Task: estimate the GGA-PBE result for C15 V2Ta (#227) (+2% biaxial strain in the (001) plane).
Answer: calculated Eg 0.00 eV
Experiment gives unstrained V2Ta (C-15, Fd-3m) a band gap of 0 eV (a metal, no gap).

Q: What does revPBE give for wurtzite cadmium selenide (at 3 GPa)?
A: The calculated Eg (direct) is 0.748 eV.
Measurements on CdSe (hexagonal, P63mc) at ambient pressure find a band gap of 1.74 eV.

Task: estimate the GGA-PBEsol result for delafossite CuScO2 (#166) (remark: without LO-TO splitting).
Answer: highest-frequency Γ mode without LO–TO splitting 697 cm⁻¹

Task: estimate the GGA-PBEsol result for Mg2PbN2 (#164) (on the lattice of CaMg2N2) (remark: without LO-TO splitting).
Answer: highest-frequency Γ mode without LO–TO splitting 519 cm⁻¹

Q: What does GGA-PBEsol give for Al5MoWTi (#123)?
A: The average volume per atom is 15.2 Å³/atom.

Q: What does GGA-PBEsol give for B1 calcium telluride?
A: The average volume per atom is 31.2 Å³/atom.
Experimentally, it has a volume of 31.93 Å³/atom (diffraction).

Q: What does PW91 give for ordered Sc0.5In0.5N (#166)?
A: The CBM effective mass is 0.72 m₀.

Q: What does rSCAN give for aluminum sulfide (#167)?
A: The CBM effective mass is 0.51 m₀.

Task: estimate the GGA-PBEsol result for delafossite copper aluminum oxide (#166) (-1% biaxial strain in the (0001) plane).
Answer: calculated Eg (direct) 2.529 eV

Task: estimate the GGA-PBEsol result for chalcopyrite LiGaTe2 (I-42d).
Answer: unit cell dimension a 6.319 Å, cell parameter along the c axis 11.77 Å, mass per unit volume 4.693 g/cm^3 and average nearest-neighbor distance 2.649 Å
Measurements on LiGaTe2 (I-42d) find a = 6.338, c = 11.701 Å (chalcopyrite, 300 K, powder XRD).

Q: What does WC give for Au3CsSe2 (#164)?
A: The E_f is -0.39 eV per atom.

Q: What does LDA give for alpha2-trititanium aluminide (at 1.5 GPa)?
A: The average volume per atom is 15.4 Å³/atom.
As measured, Ti3Al (P63/mmc) at ambient pressure has a volume of 16.72 Å³/atom (300 K, diffraction).

Task: estimate the BKS (force field) result for stishovite (SiO2) (P42/mnm) (-1% uniaxial strain along [100]).
Answer: average volume per atom 7.6 Å³/atom
As measured, unstrained SiO2 (P42/mnm) has a volume of 7.79 Å³/atom (diffraction).

Task: estimate the BLYP result for Zn2CaP2 (#164) (-1% uniaxial strain along [0001]).
Answer: average volume per atom 20.1 Å³/atom
Experimentally, unstrained Zn2CaP2 (P-3m1) has a volume of 19.31 Å³/atom (diffraction).

Task: estimate the PET-OMat-S (machine-learned potential) result for HfRuPtSi2 (I-4m2).
Answer: c44 68.30 GPa, Poisson's ratio (Voigt–Reuss–Hill average) 0.314, longitudinal wave velocity of the polycrystalline aggregate 5.238 km s⁻¹, speed of sound (shear waves, polycrystal) 2.727 km s⁻¹ and ΘD (elastic) 363.1 K

Q: What does PBE0@PBE give for antifluorite Na2S (Fm-3m)?
A: The calculated Eg is 4.17 eV.

Q: What does GGA-PBEsol give for rock-salt BaS (Fm-3m) (-2.4% biaxial strain in the (110) plane)?
A: The polycrystalline shear modulus in the Voigt-Reuss-Hill approximation is 27.55 GPa, the modulus of elasticity (Hill average) is 70.40 GPa, the strain energy Es is 11.17 meV per atom, the mean in-plane stress (negative in compression) is -2.283 GPa and the Poisson's ratio (Voigt–Reuss–Hill average) is 0.278.

Q: What does GGA-PBEsol give for α-alane (aluminum hydride)?
A: The polycrystalline shear modulus in the Voigt-Reuss-Hill approximation is 47.31 GPa, the modulus of elasticity (Hill average) is 99.90 GPa, the c11 is 86.80 GPa, the c12 is -9.53 GPa and the c13 is 19.25 GPa.

Task: estimate the GLLB-SC result for B1 barium selenide (at 3 GPa).
Answer: calculated Eg (direct) 3.757 eV
In the lab, BaSe (NaCl type, Fm-3m) at ambient pressure shows a smallest direct gap of 3.66 eV (single crystal, 2 K, direct gap at X point).

Task: estimate the AM05 result for hcp Y (P63/mmc) (+1% biaxial strain in the (0001) plane).
Answer: near-Fermi-level density of states (DOS, window half-width ≈ 0.2 eV) 1.909 states/eV per atom, average Fermi velocity 2.696 10⁵ m/s, strain energy Es 1.665 meV per atom and mean in-plane stress (negative in compression) 0.883 GPa

Q: What does r²SCAN give for BaScGeH (P-6m2)?
A: The lowest q = 0 optical phonon frequency ν_opt (minus sign if imaginary) is -203.4 cm⁻¹.

Task: estimate the GW (G0W0 from PBE) result for TlBr (Fm-3m) (on the lattice of TlCl).
Answer: calculated Eg 2.41 eV
When unstrained TlBr (CsCl type, Pm-3m) is measured, the band gap is 2.7 eV (approximate).

Q: What does LDA (VWN) give for rock-salt scandium antimonide?
A: The near-Fermi-level density of states (DOS, window half-width ≈ 0.2 eV) is 0.185 states/eV per atom and the average Fermi velocity is 6.844 10⁵ m/s.

Q: What does GGA-PBEsol give for hexagonal close-packed magnesium (remark: doubtful)?
A: The resistivity ρ at 300 K is 3.7 μΩ·cm.
Experiment gives it a resistivity of 4.35 μΩ cm (hcp, 293 K).